How well do first-principles methods describe Sn3(PO4)F3 (R3)?

Highest zone-center phonon (calculated without LO-TO splitting): expt.: 1058 cm⁻¹ (powder, FTIR absorption in KBr) | calculated: DFT (r2SCAN) 1046 cm⁻¹; DFT-PBEsol 1025 cm⁻¹
Band gap: expt.: 4.31 eV (powder, 295 K, diffuse reflectance) | calculated: WC 3.49 eV; r2SCAN+rVV10 4.11 eV; PBE0@PBE 5.53 eV; DD-r2SCANH 6.17 eV; DSH 5.91 eV; EV93 4.19 eV; LAK 4.17 eV; DFT-PBE 3.86 eV; hybrid DFT (HSE06) 4.88 eV; DFT (r2SCAN) 4.28 eV; DFT-PBEsol 3.73 eV; DFT (LDA) 3.68 eV; GW (G0W0@r2SCAN) 6.19 eV; DD-r2SCANH with spin-orbit coupling 6.12 eV
Lattice constant c: expt.: 4.69 Å (diffraction); 4.627 Å (single crystal, 295 K, single-crystal X-ray diffraction) | calculated: DFT (r2SCAN) 4.641 Å; DFT-PBE 4.72 Å; DFT-PBEsol 4.623 Å
Volume: expt.: 17.34 Å³/atom (diffraction) | calculated: SevenNet-l3i5 (machine-learned potential) 18.79 Å³/atom; r2SCAN+rVV10 16.56 Å³/atom; DFT-PBEsol 17.15 Å³/atom; SevenNet-0 (machine-learned potential) 18.89 Å³/atom; MACE-MPA-0 (machine-learned potential) 18.67 Å³/atom; DFT-PBE 18.83 Å³/atom; WC 16.33 Å³/atom; DFT (LDA) 14.83 Å³/atom; PET-OMat-S (machine-learned potential) 18.79 Å³/atom; DFT (r2SCAN) 17.4 Å³/atom; vdW-DF2 18.75 Å³/atom; hybrid DFT (HSE06) 18.4 Å³/atom; vdW-DF-cx 15.91 Å³/atom
Lattice constant a: expt.: 11.854 Å (single crystal, 295 K, single-crystal X-ray diffraction); 11.87 Å (diffraction) | calculated: DFT-PBE 12.33 Å; DFT (r2SCAN) 11.96 Å